## cesium borohydride (No. 216)
r2SCAN meta-GGA results
cell volume per atom: 16.4 Å3/atom

## cubic double perovskite Sr₂MnWO₆
HSE12s results
cell volume per atom: 12.9 Å3/atom
measured: Sr2MnWO6 (P21/c): volume = 12.92 Å³/atom (diffraction)

## magnesium orthovanadate (No. 64), +1% (100) biaxial strain
r2SCAN+rVV10 results
cell volume per atom: 11.0 Å3/atom

## Pr₂CoCu₃B₄ (No. 21)
SCAN+rVV10 results
DOS within ~0.4 eV of E_F: 0.716 states/eV per atom
spin polarization near the Fermi level: 39.47 %
maximum site-projected spin moment: 1.957 μB

## germanium (No. 96)
N12-SX results
calculated energy band gap: 0.98 eV

## Ag₂HgGeS₄ (No. 121)
HSE06 hybrid DFT results
hole eff. mass (directional harmonic avg.): 0.370 m_0

## HgZn₂SSe₂ (No. 156)
PBEsol+D3 results
elastic tensor component C44: 11.97 GPa
Poisson's ratio (Voigt–Reuss–Hill average): 0.382
isotropic aggregate V_P: 3.789 km s⁻¹
transverse acoustic velocity v_T in polycrystalline form: 1.658 km s⁻¹
θ_D from the mean sound velocity: 195.4 K

## CsRb2MgBr5 (Immm)
DFT (PBEsol) results
remark: without LO-TO splitting
highest Γ-point phonon frequency: 240 1/cm